Computed values

formula; symmetry; case; theory; remark; result; experiment
tetragonal ordered CdSe0.5S0.5; I-42d; temperature: 300; HSE06; -; "κ_ph at room temperature along the most thermally conductive direction, from the BTE at the HSE06 level 10.79 W/m-K; mean lattice contribution to the thermal conductivity at room temperature with all elements monoisotopic (Boltzmann equation, HSE06) 10.88 W/m-K; 4ph share of the total scattering rate of heat-carrying phonons at room temperature (HSE06 phonon BTE) 33.5 %; phonon mean free path at 50% cumulative lattice thermal conductivity at room temperature (BTE, HSE06) 324.1 nm; a-axis lattice thermal conductivity at room temperature (BTE, HSE06) 10.54 W/m-K; BTE-calculated LTC along the b axis at room temperature using HSE06 10.54 W/m-K"; -
monoclinic Ni2(AsO4)F; Cc; temperature: 300; HSE06; without scattering by spins; "κ_ph at room temperature along the most thermally conductive direction, from the BTE at the HSE06 level 4.61 W/m-K; mean lattice contribution to the thermal conductivity at room temperature with all elements monoisotopic (Boltzmann equation, HSE06) 4.39 W/m-K; a-axis lattice thermal conductivity at room temperature (BTE, HSE06) 4.01 W/m-K; BTE-calculated LTC along the b axis at room temperature using HSE06 4.61 W/m-K; c-axis κ_l at room temperature obtained by solving the BTE at the HSE06 level 4.23 W/m-K"; -
monoclinic Zn2HfTiN4; Pc; -; HSE06; -; κ_ph at room temperature along the most thermally conductive direction, from the BTE at the HSE06 level 5.84 W/m-K; -
tetragonal MgNiO2; P4/mmm; temperature: 300, grain: 20; HSE06; without scattering by spins; "κ_ph at room temperature along the most thermally conductive direction, from the BTE at the HSE06 level 44.38 W/m-K; mean lattice contribution to the thermal conductivity at room temperature with all elements monoisotopic (Boltzmann equation, HSE06) 45.41 W/m-K; a-axis lattice thermal conductivity at room temperature (BTE, HSE06) 44.38 W/m-K; BTE-calculated LTC along the b axis at room temperature using HSE06 44.38 W/m-K; c-axis κ_l at room temperature obtained by solving the BTE at the HSE06 level 40.66 W/m-K"; -
tetragonal Be2SiO4; I-42d; temperature: 300; HSE06; -; "κ_ph at room temperature along the most thermally conductive direction, from the BTE at the HSE06 level 84.85 W/m-K; mean lattice contribution to the thermal conductivity at room temperature with all elements monoisotopic (Boltzmann equation, HSE06) 85.37 W/m-K; 4ph share of the total scattering rate of heat-carrying phonons at room temperature (HSE06 phonon BTE) 1.9 %; phonon mean free path at 50% cumulative lattice thermal conductivity at room temperature (BTE, HSE06) 122.7 nm; a-axis lattice thermal conductivity at room temperature (BTE, HSE06) 84.85 W/m-K; BTE-calculated LTC along the b axis at room temperature using HSE06 84.85 W/m-K"; -
hexagonal Be4MoO7; P63mc; temperature: 300; HSE06; -; "κ_ph at room temperature along the most thermally conductive direction, from the BTE at the HSE06 level 29.17 W/m-K; mean lattice contribution to the thermal conductivity at room temperature with all elements monoisotopic (Boltzmann equation, HSE06) 28.25 W/m-K; 4ph share of the total scattering rate of heat-carrying phonons at room temperature (HSE06 phonon BTE) 2.6 %; phonon mean free path at 50% cumulative lattice thermal conductivity at room temperature (BTE, HSE06) 130.0 nm; a-axis lattice thermal conductivity at room temperature (BTE, HSE06) 25.97 W/m-K; BTE-calculated LTC along the b axis at room temperature using HSE06 25.97 W/m-K"; -
thortveitite (Sc2Si2O7); C2/m; temperature: 300; HSE06; -; "κ_ph at room temperature along the most thermally conductive direction, from the BTE at the HSE06 level 11.13 W/m-K; mean lattice contribution to the thermal conductivity at room temperature with all elements monoisotopic (Boltzmann equation, HSE06) 10.12 W/m-K; 4ph share of the total scattering rate of heat-carrying phonons at room temperature (HSE06 phonon BTE) 14.4 %; phonon mean free path at 50% cumulative lattice thermal conductivity at room temperature (BTE, HSE06) 45.6 nm; a-axis lattice thermal conductivity at room temperature (BTE, HSE06) 10.16 W/m-K; BTE-calculated LTC along the b axis at room temperature using HSE06 9.06 W/m-K"; thermal conductivity = 9.3 W/(m K) (polycrystal, 295 K, steady-state thermoreflectance)
BaGeSi; Pmn21; temperature: 300; HSE06; -; "κ_ph at room temperature along the most thermally conductive direction, from the BTE at the HSE06 level 1.13 W/m-K; mean lattice contribution to the thermal conductivity at room temperature with all elements monoisotopic (Boltzmann equation, HSE06) 1.01 W/m-K; 4ph share of the total scattering rate of heat-carrying phonons at room temperature (HSE06 phonon BTE) 6.3 %; phonon mean free path at 50% cumulative lattice thermal conductivity at room temperature (BTE, HSE06) 26.7 nm; a-axis lattice thermal conductivity at room temperature (BTE, HSE06) 1.13 W/m-K; BTE-calculated LTC along the b axis at room temperature using HSE06 0.87 W/m-K"; -
ZnMnS2; P-4m2; temperature: 300; HSE06; without scattering by spins; "κ_ph at room temperature along the most thermally conductive direction, from the BTE at the HSE06 level 24.53 W/m-K; mean lattice contribution to the thermal conductivity at room temperature with all elements monoisotopic (Boltzmann equation, HSE06) 25.32 W/m-K; a-axis lattice thermal conductivity at room temperature (BTE, HSE06) 24.53 W/m-K; BTE-calculated LTC along the b axis at room temperature using HSE06 24.53 W/m-K; c-axis κ_l at room temperature obtained by solving the BTE at the HSE06 level 23.85 W/m-K"; -
hexagonal MgS; P63/mmc; -; HSE06; -; κ_ph at room temperature along the most thermally conductive direction, from the BTE at the HSE06 level 24.20 W/m-K; -